Calculated properties

We ran DFT-PBE on a two-dimensional structure of FeSe (remark: doubtful) and found that its WF is 4.37 eV.
When Al2GeSiO7 (Cm) is calculated with SevenNet-l3i5 (machine-learned potential), the atomic volume is 10.7 Å³ per atom.
We ran DFT-PBE on trigonal ordered In₀.₅Ga₀.₅As₀.₅Sb₀.₅ (P3m1) and found that its atomic volume is 29.8 Å³ per atom.
When monoclinic CdMnO₂ (C2/m) (uniaxially strained by -0.8% along [100]) is calculated with DFT-PBE, the magnetic moment is 0.00 μB per atom.
When hexagonal MoB₂ (P6₃/mmc) is calculated with DFT-r2SCAN, the atomic volume is 9.5 Å³ per atom. When MoB2 (P6/mmm) is measured, the volume is 8.27 Å³/atom (diffraction).
We ran DFT-PBE on orthorhombic Pd₅CoSn₂ (Pmm2) (2.5 GPa) and found that its density of states at the Fermi level is 0.573 states/eV per atom, its spin polarisation near the Fermi level is -34.46 % and its maximum spin magnetic moment on a single atom is 1.683 Bohr magnetons.
When orthorhombic Ni₃B (Pnma) is calculated with WC, the N(E) within ~0.4 eV of EF is 0.900 states/eV per atom.
When rhombohedral Zr₂Nb₃N₅ (R-3m) (lattice parameters set to Ti₂Nb₃N₅ values) is calculated with DFT-PBE, the N(E) within ~0.2 eV of EF is 0.389 states/eV per atom.